Computed values

Within r2SCAN, the (100) facet of NiPtGeSi (space group Pmn21) (d_slab = 5.3 Å) is found to have a workfunction of 4.63 eV.

A sheet of 3R-MoSSe (space group R3m) (3 layers) was studied in WC (remark: doubtful), where its workfunction equals 3.82 eV.

The (100) facet of NiTiGeSi (space group Pmn21) (d_slab = 3.8 Å) was studied in PBEsol, where its workfunction equals 4.51 eV.

Within WC, the (11-20) facet of Al3PtIr (space group P3m1) (d_slab = 6.3 Å) is found to have a workfunction of 4.86 eV.

The (100) surface of GaSb (space group I-4m2) (13.9 Å film) was studied in RPBE+D3, where its workfunction equals 3.99 eV. Experimentally, GaSb (F-43m) has a work function of 4 eV (single crystal, (100) face, p-type).

Within PBE+D3(BJ), a sheet of VSSe (space group P3m1) (3-layer-thick film) is found to have a workfunction of 4.91 eV.

Within PBE, the (010) facet of NiPdGeSi (space group Pmn21) (d_slab = 17.2 Å) is found to have a workfunction of 4.71 eV.

A (100) film of GeTe (about 12 Å thick, with Sn for the outermost Ge) was studied in PBEsol (remark: doubtful), where its workfunction equals 3.48 eV.

A (110) film of RuIr (about 8 Å thick ({100} on the underlying cubic axes)) was studied in PBE, where its workfunction equals 5.02 eV.

Within HSE06, a (11-20) film of Y2C (roughly 7 Å in thickness, outermost Y sites occupied by Ti) (remark: doubtful: this k-mesh is coarse for a metal) is found to have a workfunction of 2.99 eV.

Within r2SCAN, the (100) facet of Cu2SrSb2 (space group P4/nmm) (d_slab = 9.0 Å) is found to have a workfunction of 4.08 eV.

The (100) facet of TiSi (space group Cmmm) (d_slab = 9.0 Å) was studied in LDA, where its workfunction equals 4.13 eV.

The (110) facet of CsCl-type PbLi (d_slab = 9.9 Å) was studied in r2SCAN+D3(BJ), where its workfunction equals 3.54 eV.

Within LDA, a sheet of ReMoS4 (space group Pm) (number of layers: 1) is found to have a workfunction of 4.74 eV.

Within PBEsol, the (100) facet of Si3CGe2 (space group I-4m2) (d_slab = 7.2 Å) is found to have a workfunction of 4.73 eV.

Within PBE, the (001) facet of cuprostibite (Cu2Sb) (d_slab = 18.5 Å) is found to have a workfunction of 4.41 eV.

Within PBEsol, the (11-20) facet of WC-type TaN (d_slab = 7.3 Å) is found to have a workfunction of 4.49 eV. Experiment gives TaN (phase not stated) a work function of 4.3 eV (film, approximate, gate metal).

Within RPBE, the (110) facet of CuFe (space group P4/mmm) (d_slab = 8.7 Å) is found to have a workfunction of 4.30 eV.

Within PBE, the (010) facet of InSe (space group Pnnm) (d_slab = 11.1 Å) is found to have a workfunction of 4.29 eV. In experiments on InSe (R3m), the work function is 4.5 eV ((001) face, XPS secondary-electron cutoff).

The (110) facet of Ga2NiPt (space group P4/mmm) (d_slab = 6.4 Å) was studied in PBEsol, where its workfunction equals 4.78 eV.

Within PBE, the (110) surface of B2 TiRu (space group Pm-3m) (13.1 Å film) is found to have a workfunction of 4.42 eV.

Within PBEsol, the (0001) facet of HfCu2P2 (space group P-3m1) (d_slab = 12.2 Å) is found to have a workfunction of 4.56 eV.

A (110) film of BN (roughly 9 Å in thickness, outermost B sites occupied by In) was studied in LDA, where its workfunction equals 4.27 eV.

The (100) facet of TiZrGe2Si2 (space group C2) (d_slab = 8.7 Å) was studied in PBEsol, where its workfunction equals 4.08 eV.

The (010) surface of TiTaW2 (space group Cmm2) (9.0 Å film) was studied in r2SCAN, where its workfunction equals 4.83 eV.

The (001) facet of Cu5Ni2 (space group C2/m) (d_slab = 14.9 Å) was studied in r2SCAN+rVV10, where its workfunction equals 4.74 eV.

Within LDA, a sheet of Hf3SSe3Te2 (space group Cm) (2-layer-thick film) (remark: doubtful) is found to have a workfunction of 5.30 eV.

Within r2SCAN, the (111) facet of ordered Mg0.75Cd0.25 (space group Pm-3m) (d_slab = 5.0 Å) is found to have a workfunction of 3.88 eV.

Within PBEsol, the (100) facet of SnRh2 (space group Pnma) (d_slab = 11.0 Å) is found to have a workfunction of 4.54 eV.

Within r2SCAN+SOC, the (111) facet of bcc In (d_slab = 5.5 Å) is found to have a workfunction of 4.20 eV. Experimentally, In (I4/mmm) has a work function of 4.09 eV (polycrystal, photoelectric effect).

The (100) facet of Co2VTiSi2 (space group Pmn21) (d_slab = 5.4 Å) was studied in r2SCAN, where its workfunction equals 4.75 eV.

Within r2SCAN, the (100) facet of Cr3B4 (space group Immm) (d_slab = 5.8 Å) (remark: doubtful) is found to have a workfunction of 4.66 eV. Experimentally, Cr3B4 (Immm) has a work function of 3.12 eV (extrapolated to 0 K from linear high-temperature dependence).